Task: estimate the rev-vdW-DF2 result for rock-salt YbSe (Fm-3m).
Answer: lattice constant a 5.796 Å
In the lab, it shows a = 5.932 Å (diffraction).

Task: estimate the rVV10 result for B2 TiRu (Pm-3m).
Answer: lattice constant a 3.099 Å
As measured, TiRu (Pm-3m) has a = 3.067 Å (B2).

Task: estimate the r2SCAN+D4 result for CsCl-type CsI (Pm-3m).
Answer: lattice constant a 4.583 Å
In experiments on it, a = 4.567 Å (293 K, X-ray powder diffraction).

Task: estimate the DFT (r2SCAN) result for D023 hafnium trialuminide.
Answer: lattice constant a 3.979 Å and lattice constant c 17.090 Å
When it is measured, a = 3.989, c = 17.156 Å (ZrAl3 type).